Task: estimate the PET-OMat-S (machine-learned potential) result for CdMnTe2 (space group Cm) (+0.75% uniaxial strain along [010]).
Answer: atomic volume 34.2 Å3/atom

Task: estimate the PBE result for ZrFe6Ge6 (space group P6/mmm) (spin polarisation off).
Answer: energy relative to the ferromagnetically initialized state 188.4 meV per Fe atom

Task: estimate the rigid-ion Morse (force field) result for Ba2ZrTiO6 (space group P4mm) (-3% biaxial strain in the (001) plane) (remark: doubtful).
Answer: E_strain 29.18 meV/atom and mean in-plane stress (negative in compression) -12.08 GPa

Q: What does HSE06 give for NaMgAs (space group P4/nmm) (-1% uniaxial strain along [100])?
A: The calculated lowest direct bandgap is 1.774 eV.

Q: What does PBE0 give for ordered AlP0.25Sb0.75 (space group Pmm2) ((001)-plane biaxial strain: +2%, cell clamped out of plane)?
A: The calculated lowest direct bandgap is 2.000 eV.

Q: What does PBE give for NaCrZn3Si (space group C2/m)?
A: The ΔEf is 0.18 eV atom⁻¹.

Q: What does r2SCAN give for RbFeCl3 (space group P63/mmc) (-2% biaxial strain in the (0001) plane)?
A: The cell parameter a is 6.971 angstrom, the unit cell dimension c is 5.932 angstrom, the crystallographic density Dx is 3.294 g/cm3, the average nearest-neighbor distance ⟨dNN⟩ is 2.672 angstrom, the shortest Cl–X distance (X in the first shell) is 2.469 angstrom and the distance from chlorine to the furthest atom in its first coordination sphere is 2.469 angstrom.
Measurements on unstrained RbFeCl3 (CsNiCl3 type, P63/mmc) find a = 7.06, c = 6.02 Å.

Task: estimate the PBEsol result for a 2D form of ordered HfS0.5Se1.5.
Answer: E_vac − E_CBM 5.05 eV

Q: What does TPSS give for BaSr2Ta3O9 (space group Cmmm) (remark: doubtful: it includes the strain energy of another functional's geometry)?
A: The ΔEf is -2.92 eV atom⁻¹.

Task: estimate the vdW-DF-C09 result for KLaSiS4 (space group P2_1/m) (biaxially strained by +2.4% in the (001) plane) (remark: doubtful).
Answer: harmonic average of the effective mass of holes over crystal directions 0.691 m0

Task: estimate the GFN1-xTB (tight binding) result for BN (boron nitride) (space group P-6m2) (uniaxial strain ε = +1.5% along [11-20]).
Answer: calculated lowest direct bandgap 3.929 eV
Measurements on BN (hexagonal (h-BN), P63/mmc) find a smallest direct gap of 6.45 eV (film, doped, 300 K, photocurrent excitation spectroscopy).

Q: What does LDA give for ordered GeS0.125Se0.875 (space group Cm)?
A: The harmonic average of the effective mass of holes over crystal directions is 0.352 m0.

Q: What does PBEsol+U give for PbTiO3 (lead titanate) (space group R3m)?
A: The atomic volume is 12.3 Å3/atom.
In the lab, PbTiO3 (P4mm) shows a volume of 12.67 Å³/atom (158 K, diffraction).

Task: estimate the PBEsol result for cubic barium titanate.
Answer: atomic volume 12.6 Å3/atom
In the lab, it shows a volume of 12.86 Å³/atom (diffraction).

Q: What does r2SCAN give for ordered PtGe0.4Si0.6 (space group P4/mmm)?
A: The ΔEf is -0.13 eV atom⁻¹.

Q: What does PBEsol give for In3Al3P2As4 (space group Cm)?
A: The cell parameter a is 13.64 angstrom, the unit-cell parameter b is 4.104 angstrom, the unit cell dimension c is 11.62 angstrom, the crystallographic density Dx is 4.443 g/cm3, the average nearest-neighbor distance ⟨dNN⟩ is 2.474 angstrom and the lattice parameter β (conventional cell) is 115.2 degrees.

Task: estimate the PBEsol result for Ba2SnTiO6 (space group Amm2) (biaxially strained by -1% in the (001) plane).
Answer: cell parameter a 7.967 angstrom, unit-cell parameter b 5.723 angstrom, unit cell dimension c 5.843 angstrom, crystallographic density Dx 6.697 g/cm3, average nearest-neighbor distance ⟨dNN⟩ 2.113 angstrom and shortest Ti–X distance (X in the first shell) 1.852 angstrom

Task: estimate the PBEsol result for CuGaO2 (copper gallium oxide) (space group P6_3/mmc) (constrained to the CuAlO2 lattice).
Answer: calculated lowest direct bandgap 2.080 eV
In experiments on unstrained CuGaO2 (Pna21), the band gap is 1.47 eV (powder, diffuse reflectance absorption edge).

Q: What does PBEsol give for NaBaZrBiO6 (space group F-43m) (biaxially strained by +0.5% in the (001) plane)?
A: The crystallographic density Dx is 6.389 g/cm3, the average nearest-neighbor distance ⟨dNN⟩ is 2.247 angstrom, the shortest O–X distance (X in the first shell) is 2.062 angstrom, the distance from oxygen to the furthest atom in its first coordination sphere is 2.099 angstrom and the strain along the (001) plane normal is -0.217 %.

Q: What does Tersoff (force field) give for ordered Ge0.2Si0.8 (space group Cm) (biaxially strained by -1% in the (100) plane)?
A: The E_strain is 2.444 meV/atom and the mean in-plane stress (negative in compression) is -1.937 GPa.

Q: What does LDA give for Pb2SnTiO6 (space group P4mm) (started as P4mm)?
A: The ΔEf is -2.16 eV atom⁻¹.

Task: estimate the PET-MAD-S 1.6 (machine-learned potential) result for In5Sc3N8 (space group Cmm2).
Answer: lowest ω_opt(Γ) (< 0 if imaginary) 98.12 cm⁻¹

Q: What does PBEsol give for Ba2FeTeO6 (space group Fm-3m) (remark: doubtful)?
A: The N(E) within ~0.2 eV of EF is 0.170 states/eV per atom and the spin polarization near EF is -81.72 %.

Task: estimate the MACE-MPA-0+D3(BJ) (machine-learned potential) result for Bi3SbS6 (space group R-3m).
Answer: elastic constant C44 16.16 GPa

Q: What does PBEsol give for AuCo4In3 (space group P-6m2)?
A: The cell parameter a is 2.885 angstrom, the unit cell dimension c is 18.04 angstrom, the crystallographic density Dx is 9.921 g/cm3, the average nearest-neighbor distance ⟨dNN⟩ is 2.567 angstrom, the shortest In–X distance (X in the first shell) is 2.757 angstrom and the distance from indium to the furthest atom in its first coordination sphere is 2.885 angstrom.

Task: estimate the PBEsol result for ordered W0.5Mo0.5N (space group P-3m1) (biaxially strained by +1% in the (11-20) plane).
Answer: atomic volume 10.0 Å3/atom

Q: What does PBEsol give for PbSiGe2 (space group P3m1) ((0001)-plane biaxial strain: +3%, cell clamped out of plane)?
A: The N(E) within ~0.2 eV of EF is 0.199 states/eV per atom and the mean in-plane stress (negative in compression) is 3.377 GPa.

Task: estimate the PBEsol result for HfTi2Si2 (space group I4/mmm).
Answer: N(E) within ~0.2 eV of EF 0.685 states/eV per atom

Task: estimate the r²SCAN+D3(BJ) result for W2TaReS8 (space group P-6m2) (uniaxial strain ε = +2% along [11-20]).
Answer: N(E) within ~0.4 eV of EF 0.310 states/eV per atom, spin polarization near EF 17.68 %, largest single-site spin moment (m_max) 0.439 μ_B, E_strain 3.744 meV/atom and applied uniaxial stress (σ > 0 for tension) 3.287 GPa

Q: What does PBEsol give for ordered Mg0.5Zn0.5Sc2Se4 (space group F-43m) (biaxially strained by -3% in the (001) plane)?
A: The crystallographic density Dx is 4.606 g/cm3, the average nearest-neighbor distance ⟨dNN⟩ is 2.527 angstrom, the shortest Zn–X distance (X in the first shell) is 2.448 angstrom, the distance from zinc to the furthest atom in its first coordination sphere is 2.448 angstrom and the strain along the (001) plane normal is 3.659 %.

Q: What does PBEsol give for CuGaI4 (space group I-4) (biaxially strained by +0.75% in the (001) plane)?
A: The atomic volume is 35.8 Å3/atom.
In the lab, unstrained CuGaI4 (I-4) shows a volume of 35.91 Å³/atom (diffraction).

Task: estimate the LDA result for MgGeO3 (space group P4mm) (remark: without LO-TO splitting).
Answer: maximum zone-center phonon frequency (no LO-TO splitting) 758 cm⁻¹
As measured, MgGeO3 (R-3) has a highest zone-centre phonon of 719 cm⁻¹ (powder, 293 K, Raman spectroscopy).